WNbC in R3m by SevenNet-l3i5 (machine-learned potential) (remark: without LO-TO splitting) => highest-frequency Γ mode without LO–TO splitting 525 1/cm
SiTiN<sub>2</sub> in R-3m by PBEsol (remark: without LO-TO splitting) => highest-frequency Γ mode without LO–TO splitting 761 1/cm
nickel monoaluminide in P4/mmm, constrained to the TiAl lattice by EAM (force field) (remark: without LO-TO splitting) => highest-frequency Γ mode without LO–TO splitting 162 1/cm
ZrTaCu<sub>2</sub> in P-6m2 by EAM (force field) (remark: doubtful: it relaxed to a cell whose proportions differ from the given one's by over 8%; without LO-TO splitting) => highest-frequency Γ mode without LO–TO splitting 256 1/cm
tetragonal thallium indium diselenide in I4/mcm by PBEsol (remark: without LO-TO splitting) => highest-frequency Γ mode without LO–TO splitting 227 1/cm
rhombohedral aluminum fluoride, (0001) plane strained biaxially by +1.5% by PBEsol (remark: without LO-TO splitting) => highest-frequency Γ mode without LO–TO splitting 698 1/cm
omega-phase titanium, (0001) plane strained biaxially by -1.5% by MEAM (force field) (remark: without LO-TO splitting) => highest-frequency Γ mode without LO–TO splitting 269 1/cm
TaWMoAl in F-43m by EAM (force field) (remark: without LO-TO splitting) => highest-frequency Γ mode without LO–TO splitting 282 1/cm
GaAl<sub>2</sub>NP<sub>2</sub> in P3m1 by PET-MAD-S 1.6 (machine-learned potential) (remark: without LO-TO splitting) => highest-frequency Γ mode without LO–TO splitting 599 1/cm
Ga<sub>2</sub>AlP<sub>3</sub> in I-4m2 by PET-OMAD-S (machine-learned potential) (remark: without LO-TO splitting) => highest-frequency Γ mode without LO–TO splitting 437 1/cm
zinc-blende ZnSe in F-43m by PBE (remark: without LO-TO splitting) => highest-frequency Γ mode without LO–TO splitting 194 1/cm; vs experimental value: highest zone-centre phonon 207 cm⁻¹ (zincblende, Raman scattering)
NaHgF<sub>2</sub> in R-3m by PBEsol (remark: without LO-TO splitting) => highest-frequency Γ mode without LO–TO splitting 400 1/cm
WVN in R3m by PBEsol (remark: without LO-TO splitting) => highest-frequency Γ mode without LO–TO splitting 645 1/cm
mercuric fluoride in Fm-3m by LDA (remark: without LO-TO splitting) => highest-frequency Γ mode without LO–TO splitting 244 1/cm
diplatinum silicide in I4/mmm, (001) plane strained biaxially by -1.5% by PBEsol (remark: without LO-TO splitting) => highest-frequency Γ mode without LO–TO splitting 353 1/cm
B1 lithium chloride, (001) plane strained biaxially by +2.4% by PBEsol (remark: without LO-TO splitting) => highest-frequency Γ mode without LO–TO splitting 249 1/cm; vs experimental value: LiCl (Fm-3m): highest zone-centre phonon 201 cm⁻¹ (film, far-infrared transmission)
wurtzite beryllium telluride by PET-OMAD-S (machine-learned potential) (remark: without LO-TO splitting) => highest-frequency Γ mode without LO–TO splitting 512 1/cm; vs experimental value: BeTe (F-43m): highest zone-centre phonon 461 cm⁻¹ (film, Raman scattering)
Ni<sub>3</sub>Pd in P6<sub>3</sub>/mmc by PET-OMat-S (machine-learned potential) (remark: without LO-TO splitting) => highest-frequency Γ mode without LO–TO splitting 263 1/cm
TaWN in P3m1 by r²SCAN (remark: without LO-TO splitting) => highest-frequency Γ mode without LO–TO splitting 526 1/cm
B2 cobalt aluminide in Pm-3m, uniaxial strain ε = +0.75% along [110] by PBEsol (remark: without LO-TO splitting) => highest-frequency Γ mode without LO–TO splitting 343 1/cm
hcp technetium by PET-OMAD-S (machine-learned potential) (remark: without LO-TO splitting) => highest-frequency Γ mode without LO–TO splitting 192 1/cm
ScInAl2N4 in R3m by PBEsol (remark: without LO-TO splitting) => highest-frequency Γ mode without LO–TO splitting 711 1/cm
β-tin by PBEsol (remark: without LO-TO splitting) => highest-frequency Γ mode without LO–TO splitting 132 1/cm; vs experimental value: highest zone-centre phonon 125.1 cm⁻¹ (beta-Sn, body-centred tetragonal, 300 K, Raman scattering)
TaAg<sub>3</sub> in Pm-3m by PET-OMAD-S (machine-learned potential) (remark: without LO-TO splitting) => highest-frequency Γ mode without LO–TO splitting 167 1/cm
rhombohedral BaTiO3 in R3m, at 2.5 GPa by PBEsol (remark: without LO-TO splitting) => highest-frequency Γ mode without LO–TO splitting 509 1/cm; vs experimental value: BaTiO3 (R3m) at ambient pressure: highest zone-centre phonon 522 cm⁻¹ (single crystal, Raman scattering)
Si<sub>2</sub>GeSn in Pmm2, (001) plane strained biaxially by +1.5% by rev-vdW-DF2 (remark: without LO-TO splitting) => highest-frequency Γ mode without LO–TO splitting 416 1/cm
cubic boron arsenide, uniaxial strain ε = +3.6% along [111] by PBEsol (remark: without LO-TO splitting) => highest-frequency Γ mode without LO–TO splitting 684 1/cm; vs experimental value: unstrained BAs (zinc blende, F-43m): highest zone-centre phonon 698 cm⁻¹ (single crystal, 294 K, Raman spectroscopy)
HfZrMo<sub>2</sub>N<sub>4</sub> in P4/mmm by MACE-MPA-0 (machine-learned potential) (remark: without LO-TO splitting) => highest-frequency Γ mode without LO–TO splitting 504 1/cm
rock-salt sodium chloride, under 6 GPa pressure by PBEsol (remark: doubtful; without LO-TO splitting) => highest-frequency Γ mode without LO–TO splitting 242 1/cm; vs experimental value: NaCl (Fm-3m): highest zone-centre phonon 164 cm⁻¹ (film, far-infrared transmission)
CdMgS<sub>2</sub> in R3m by PET-OMAD-S (machine-learned potential) (remark: without LO-TO splitting) => highest-frequency Γ mode without LO–TO splitting 331 1/cm
CsNaS in P4/nmm by PBEsol (remark: without LO-TO splitting) => highest-frequency Γ mode without LO–TO splitting 215 1/cm
half-Heusler TiNiSi, under 15 GPa pressure by PBEsol (remark: without LO-TO splitting) => highest-frequency Γ mode without LO–TO splitting 389 1/cm